Benchmark for C2H8NNaO6P2 (P-1)

Volume
- calculated, r2SCAN+rVV10: 9.26 Å³/atom
- expt.: 9.62 Å³/atom (298 K, diffraction)